Calculated properties

- NbW3 (Immm), at 2 GPa: DFT (r2SCAN) (remark: without LO-TO splitting) highest zone-center phonon 267 cm-1
- cesium magnesium beryllium chloride (CsMgBeCl<sub>5</sub>) (P1): LDA+SOC electron effective mass 0.42 m_e
- InNbO3 (R3m): hybrid DFT (HSE06) formation energy -2.00 eV/atom
- indium gallium aluminum phosphide (InGa<sub>2</sub>AlP<sub>4</sub>) (P-4m2), +0.5% biaxial strain in the (001) plane: GFN1-xTB (tight binding) volume 23.0 Å³/atom
- TiBr3 (R-3): r2SCAN+D3(BJ) formation energy -1.64 eV/atom [observed: formation enthalpy = -131.5 kcal/mol (BiI3 type, 298 K)]
- body-centered cubic platinum: N12 volume 15.3 Å³/atom [observed: Pt (Fm-3m): volume = 15.09 Å³/atom (diffraction)]
- lithium manganese tin selenide (Li<sub>2</sub>MnSnSe<sub>4</sub>) (I-4), +1.5% biaxial strain in the (001) plane: TASK largest spin moment on one atom 4.529 μB
- aluminum gallium nitride (Al<sub>2</sub>GaN<sub>3</sub>) (P-3m1): DFT (PBEsol) electron effective mass 0.35 m_e
- trigonal barium disilicide, at 0.5 GPa: hybrid DFT (HSE06) computed band gap 0.00 eV [observed: BaSi2 (orthorhombic, BaSi2 type, Pnma) at ambient pressure: band gap = 1.3 eV (300 K, indirect; one of two listed values)]
- Zn2SnGeP4 (I-4): r2SCAN+D3(BJ)-ATM computed band gap 1.42 eV
- Li3Lu2ScPt3Ge3 (Imm2): r2SCAN+SOC (remark: doubtful: it includes the strain energy of another functional's geometry) formation energy -0.92 eV/atom
- Co<sub>2</sub>FeAl intermetallic (P4/mmm): DFT (r2SCAN) lattice constant a 3.985 Å, lattice constant c 2.863 Å, density 7.331 g/cm³, mean distance to the nearest neighbour 2.453 Å